compound  symmetry  case  functional  result  experimental value
ordered W0.375Mo0.625N  C2/m, monoclinic  ε_[001] = +1%, uniaxial  r²SCAN  a-axis lattice constant 12.44 angstrom; lattice constant b 2.839 angstrom; c lattice constant 9.971 angstrom; density 11.78 g/cm3; nearest-neighbor distance averaged over all atoms 2.154 angstrom; distance from tungsten to the closest atom in its first coordination shell 2.149 angstrom  -
ordered CdI1.5Cl0.5  R-3m, rhombohedral  +1.6% equibiaxial strain in (0001)  PBE+D3(BJ)  a-axis lattice constant 8.423 angstrom; c lattice constant 20.03 angstrom; density 5.188 g/cm3; nearest-neighbor distance averaged over all atoms 2.893 angstrom; distance from iodine to the closest atom in its first coordination shell 2.980 angstrom; maximum first-shell I–neighbour separation r_max 2.988 angstrom  -
manganese gallium selenide  I-42m, tetragonal  -  GGA-PBE  a-axis lattice constant 5.532 angstrom; c lattice constant 11.67 angstrom; density 4.745 g/cm3; nearest-neighbor distance averaged over all atoms 2.477 angstrom; distance from gallium to the closest atom in its first coordination shell 2.470 angstrom; maximum first-shell Ga–neighbour separation r_max 2.470 angstrom  -
BVSi2  R3m, rhombohedral  at a pressure of 2 GPa  GGA-PBE  a-axis lattice constant 2.995 angstrom; c lattice constant 19.02 angstrom; density 3.976 g/cm3; nearest-neighbor distance averaged over all atoms 2.219 angstrom; distance from boron to the closest atom in its first coordination shell 2.090 angstrom; maximum first-shell B–neighbour separation r_max 2.143 angstrom  -
InAlN2  Pmn21  at 3 GPa  GGA-PBE  a-axis lattice constant 3.301 angstrom; lattice constant b 5.870 angstrom; c lattice constant 5.296 angstrom; density 5.495 g/cm3; nearest-neighbor distance averaged over all atoms 1.950 angstrom; distance from indium to the closest atom in its first coordination shell 2.128 angstrom  -
La2NBr3  Ibam, orthorhombic  at a pressure of 3 GPa  r²SCAN  a-axis lattice constant 7.104 angstrom; lattice constant b 14.02 angstrom; c lattice constant 6.276 angstrom; density 5.649 g/cm3; nearest-neighbor distance averaged over all atoms 2.704 angstrom; mean bond length between the La site and its 2 nearest neighbours 2.362 angstrom  -
β-germanium nitride  P6_3/m, hexagonal  input structure in space group P63/m  GGA-PBEsol  a-axis lattice constant 8.057 angstrom; c lattice constant 3.085 angstrom; density 5.246 g/cm3; nearest-neighbor distance averaged over all atoms 1.837 angstrom; shortest Ge–X distance (X any atom) 1.835 angstrom  a = 8.038, c = 3.074 Å (powder); Ge3N4 (hexagonal): density = 5.25 g/cm³ (powder, 298 K)
Ni7Pt2Fe2Mn  Pmmm, orthorhombic  ε_[001] = +1%, uniaxial  GGA-PBE  a-axis lattice constant 3.634 angstrom; lattice constant b 3.650 angstrom; c lattice constant 11.00 angstrom; density 11.01 g/cm3; nearest-neighbor distance averaged over all atoms 2.541 angstrom; distance from nickel to the closest atom in its first coordination shell 2.507 angstrom  -
ordered Mg0.5Zn0.5O  P3m1, trigonal  -3.6% equibiaxial strain in (0001)  GGA-PBEsol  a-axis lattice constant 3.114 angstrom; c lattice constant 16.20 angstrom; density 4.455 g/cm3; nearest-neighbor distance averaged over all atoms 1.945 angstrom; distance from zinc to the closest atom in its first coordination shell 1.949 angstrom; maximum first-shell Zn–neighbour separation r_max 1.958 angstrom  -
zinc metastannate  R32, rhombohedral  at a pressure of 15 GPa  GGA-PBEsol  a-axis lattice constant 5.172 angstrom; c lattice constant 13.74 angstrom; density 7.264 g/cm3; nearest-neighbor distance averaged over all atoms 1.987 angstrom; distance from tin to the closest atom in its first coordination shell 2.002 angstrom; maximum first-shell Sn–neighbour separation r_max 2.107 angstrom  -
CrVO4-type iron vanadate  -  -  GGA-PBEsol  a-axis lattice constant 5.618 angstrom; lattice constant b 8.200 angstrom; c lattice constant 6.099 angstrom; density 4.037 g/cm3; nearest-neighbor distance averaged over all atoms 1.749 angstrom  a = 5.628, b = 8.272, c = 6.112 Å (on the paper's own axes); FeVO4 (P-1): density = 3.68 g/cm³
Cr3O  P-31c  +1.2% uniaxial strain along [0001]  GGA-PBEsol  a-axis lattice constant 4.520 angstrom; c lattice constant 9.011 angstrom; density 7.165 g/cm3; nearest-neighbor distance averaged over all atoms 1.985 angstrom; distance from oxygen to the closest atom in its first coordination shell 1.983 angstrom; maximum first-shell O–neighbour separation r_max 2.003 angstrom  -